Computed values

Crystal, Symmetry, Theory, Volume [Å³ per atom], experiment
breyite (CaSiO3), P-1, r2SCAN+rVV10, 12, volume = 13.26 Å³/atom (diffraction)
tetragonal Ca4Hg3Bi, I4/mmm, r2SCAN, 28, -
trigonal Ho2CF2, P-3m1, rev-vdW-DF2, 14, -
monoclinic PbRhTe, P2_1/c, r2SCAN, 24, -
eta-phase (Nb3Ni2Si), -, r2SCAN, 14, -
triclinic LiLaNdSbO6, P-1, r2SCAN, 13, -
cubic Ga8BiAs7, F-43m, r2SCAN+rVV10, 24, -
orthorhombic Ga2VO4, Imma, r2SCAN+U+rVV10, 10, -